formula, space group, system, functional, remark, result, measured
Hg3ZnS2Se2, Cm, -, MACE-MPA-0 (machine-learned potential), -, shear modulus (Hill average) 15.56 GPa; Young's modulus (Hill average) 42.02 GPa; Poisson's ratio (Hill average) 0.351; longitudinal speed of sound in a polycrystal 3.154 km/s; transverse speed of sound in a polycrystal 1.513 km/s; elastic Debye temperature 168.5 K, -
tetragonal perovskite strontium stannate, -, -, DFT (PBE), -, volume 14 Å³/atom, SrSnO3 (Pnma): volume = 13.07 Å³/atom (diffraction)
tetragonal BaSr2Ti3O9, "P4/mmm, #123", under biaxial strain of -1.6% in the (001) plane, DFT (r2SCAN), -, "energy relative to the unstrained cell 8.159 meV/atom; mean in-plane stress, positive in tension -6.602 GPa", -
B2 YIr, -, -, PET-OMAD-S (machine-learned potential), without LO-TO splitting, highest zone-center phonon 152 cm-1, -
trigonal Ge2BiGaS5, "P3m1, #156", -, rev-vdW-DF2, -, volume 21 Å³/atom, -
orthorhombic ordered GaP0.125As0.75Sb0.125, "Pmm2, #25", -, GLLB-SC, -, calculated band gap 0.9 eV, -
monoclinic Li4Ti5V3O16, "Cm, #8", -, PBE+U, -, volume 11 Å³/atom, -
1T-HfS2, P-3m1, +1.5% biaxial strain in the (0001) plane, GW (G0W0 from LDA), -, calculated band gap 1.9 eV, unstrained HfS2 (P-3m1): band gap = 1.96 eV (indirect)